First-principles data

According to r²SCAN, Sc$_{2}$MgAu$_{4}$Al$_{2}$ [#38] (no spin) has a calculated band gap of 0.00 eV.
At the r²SCAN level, Y$_{12}$Co$_{6}$Pb [#204] shows a ρ$_{calc}$ of 5.84 g/cm³, a signed distance to the hull of all other phases (positive above) of 11 meV atom⁻¹, an atomization energy per atom of 4.42 eV/atom and a N(E$_{F}$) of 0.51 per eV per atom.
According to r²SCAN, VRh$_{3}$Ge$_{4}$ [#6] has a bulk modulus B of 141 GPa.
At the GGA-PBE level, Rh$_{3}$Sb$_{4}$ [#12] shows a total magnetic moment per atom of 0.00 μB/atom.
At the HSE level, RbCaF$_{3}$ [#123] shows a V/N of 17.5 Å³/atom. Experimentally, RbCaF3 (Pm-3m) has a volume of 17.56 Å³/atom (diffraction).
At the r²SCAN level, Sc$_{3}$Hf$_{6}$Os$_{3}$PtSi [#194] shows a total magnetic moment per atom of 0.00 μB/atom.
At the GW (G0W0 from r2SCAN) level, LaYCI2 [R3m] (start: r²SCAN) shows a calculated band gap of 1.38 eV.
According to r²SCAN, Ba$_{5}$Al$_{5}$Sn [#187] has a ΔE$_{f}$ of -0.44 eV/atom.
According to r2SCAN0, BeHBO$_{3}$ [#1] has a V/N of 6.8 Å³/atom.
According to r²SCAN, BaTa$_{2}$O$_{6}$ [#38] has a ΔE$_{f}$ of -3.26 eV/atom.
At the r2SCAN+rVV10 level, BC$_{2}$N [#6] shows a ΔE$_{f}$ of -0.46 eV/atom.
At the TASK level, CaLuAlO4 [P4/nmm] shows a calculated E$_{g}$,dir^TASK − E$_{g}$,fund^TASK of 0.44 eV.